{"formula": "hexagonal GdNi₄B", "sg": "P6/mmm, #191", "xc": "r²SCAN", "formation enthalpy [eV per atom]": -0.44}
{"formula": "orthorhombic SrAg₂SiS₄", "sg": "I222, #23", "xc": "r²SCAN", "incompressibility [GPa]": 51}
{"formula": "9R-barium ruthenium trioxide", "xc": "r²SCAN", "elongation of the equilibrium crystal shape": 1.28, "Wulff shape flatness": 1, "Wulff area fraction of the main facet family [%]": 50, "weighted surface energy of the Wulff shape [J/m2]": 0.935, "formation energy E_f of 5 nm NPs [eV per atom]": -1.937, "ECS sphericity": 0.91}
{"formula": "Y6Al3O", "sg": "Cmc21", "xc": "r2SCAN+rVV10", "crystallographic density D_x [g/cm3]": 4.13, "signed distance to the hull of all other phases (positive above) [meV per atom]": 89, "cohesive energy [eV per atom]": 4.88, "DOS at the Fermi level [per eV per atom]": 0.68}
{"formula": "hexagonal Ta₄AlC₃(10-10) surface", "sg": "P6₃/mmc, #194", "xc": "the study of adsorption in BEEF-vdW (on RPBE's structures)", "standard deviation of the oxygen adsorption energy over the BEEF-vdW ensemble [eV]": 0.35}
{"formula": "rhombohedral platinum monoboride (PtB)", "sg": "R-3m, #166", "case": "interstitial S atom", "xc": "r²SCAN", "relaxation volume of one S interstitial [Å³]": 27.9, "net spin moment change of the simulation cell after inserting one sulfur atom [Bohr magnetons]": 0.00}
{"formula": "Mg2ZnAs2", "sg": "P3m1", "xc": "r2SCAN+rVV10", "net spin moment [μB per atom]": 0.00}
{"formula": "Tm5S7", "sg": "C2/m", "case": "(001) surface", "xc": "RPBE", "E_ads(N) from RPBE [eV]": -0.19}
{"formula": "orthorhombic La₃Rh₄Ge₄", "sg": "Immm, #71", "xc": "r²SCAN", "atomic volume [Å3/atom]": 20.5}
{"formula": "monoclinic Y₂ScIn", "sg": "P2₁/m, #11", "xc": "r²SCAN", "incompressibility [GPa]": 54}
{"formula": "orthorhombic Ba₂CdS₃", "sg": "Pnma, #62", "xc": "r2SCAN+rVV10", "formation enthalpy [eV per atom]": -1.94}
{"formula": "cubic ordered Hg₀.₇₅Zn₀.₂₅S(100) surface", "sg": "P-43m, #215", "xc": "r²SCAN", "γ_surf [J/m2]": 0.22}
{"formula": "Hf2Pd2Au", "sg": "Cmcm", "xc": "r²SCAN", "formation enthalpy [eV per atom]": -0.74}
{"formula": "hexagonal Zr₂₇PTe₂₆(11-20) surface", "sg": "P-6m2, #187", "xc": "r²SCAN", "γ_surf [J/m2]": 1.09}
{"formula": "Ruddlesden-Popper Sr₃Fe₂O₆", "xc": "r2SCAN+rVV10", "atomic volume [Å3/atom]": 13.6}
{"formula": "MgZn7In8P8S8", "sg": "P1", "xc": "HSE", "calculated band gap [eV]": 1.77}
{"formula": "CaCd4O5", "sg": "P-6m2", "xc": "DD-RSH-CAM with spin-orbit coupling", "calculated excess of the smallest direct bandgap over the fundamental bandgap at the DD-RSH-CAM level [eV]": 0.45}
{"formula": "PbVTeO6", "sg": "P-31c", "xc": "r2SCAN+U", "highest magnetic moment on any atom [Bohr magnetons]": 0.81, "μ_0M [T]": 0.00, "E(lowest non-FM order) − E(FM) [meV per magnetic atom]": -5}
{"formula": "In2Ta2NbS6", "sg": "R32", "xc": "r2SCAN+rVV10", "elongation of the equilibrium crystal shape": 1, "Wulff shape flatness": 4.145, "Wulff area fraction of the main facet family [%]": 67, "weighted surface energy of the Wulff shape [J/m2]": 0.47, "formation energy E_f of 5 nm NPs [eV per atom]": -0.974, "ECS sphericity": 0.67}
{"formula": "rhombohedral TbBiSe₃", "sg": "R3m, #160", "xc": "r2SCAN+rVV10", "remark": "4f moments left out", "net spin moment [μB per atom]": 0.00}
{"formula": "hexagonal gadolinium scandium oxide (GdScO₃)", "sg": "P6₃cm, #185", "xc": "r²SCAN", "atomic volume [Å3/atom]": 13.8, "measured": "GdScO3 (Pnma): volume = 12.47 Å³/atom (diffraction)"}
{"formula": "Nb3Te4", "sg": "P63/m", "xc": "r²SCAN", "incompressibility [GPa]": 62, "measured": "bulk modulus = 70 GPa (synchrotron powder X-ray diffraction in a diamond anvil cell)"}
{"formula": "CaPbSe2", "sg": "P4/mmm", "xc": "HSE06 with spin-orbit coupling", "minimum direct gap minus fundamental gap from HSE06 with spin-orbit coupling [eV]": 0.00, "HSE06 band gap reduction due to spin-orbit coupling [eV]": 0.79}
{"formula": "cubic SnAs₂", "sg": "Pa-3, #205", "xc": "r2SCAN+rVV10", "formation enthalpy [eV per atom]": -0.05}
{"formula": "Zn2TaN3", "sg": "P31m", "xc": "HSE", "atomic volume [Å3/atom]": 12.9}
{"formula": "monoclinic BiInO₄(010) surface", "sg": "P2₁/c, #14", "xc": "r²SCAN", "remark": "may be polar", "γ_surf [J/m2]": 1.40}
{"formula": "orthorhombic CdAsP", "sg": "Pna2₁, #33", "xc": "an optimally tuned hybrid (PBE-based, with a spin-orbit correction)", "calculated lowest direct band gap minus fundamental band gap from the optimally tuned hybrid [eV]": 0.12}
{"formula": "tetragonal Mg₃Ir₄Sn", "sg": "I4/mmm, #139", "case": "elements: metals", "xc": "r²SCAN", "formation energy E_f of the most favorable swap defect between two different elements [eV]": 0.06}
{"formula": "Zr3Pt3Sb4", "sg": "I-43d", "xc": "HSEsol", "atomic volume [Å3/atom]": 20.3}
{"formula": "beta-NdIr₂Si₂", "xc": "r²SCAN", "remark": "4f moments left out", "net spin moment [μB per atom]": 0.00}
{"formula": "monoclinic ZnBeGe₂N₄", "sg": "Pc, #7", "xc": "QSGW", "calculated band gap [eV]": 5.02}
{"formula": "tetragonal CuAg", "sg": "P4/nmm, #129", "case": "interstitial H atom", "xc": "r²SCAN", "binding energy of a single interstitial H atom [eV]": -0.44, "relaxation volume of one H interstitial [Å³]": 3.5, "net spin moment change of the simulation cell after inserting one hydrogen atom [Bohr magnetons]": 0.00}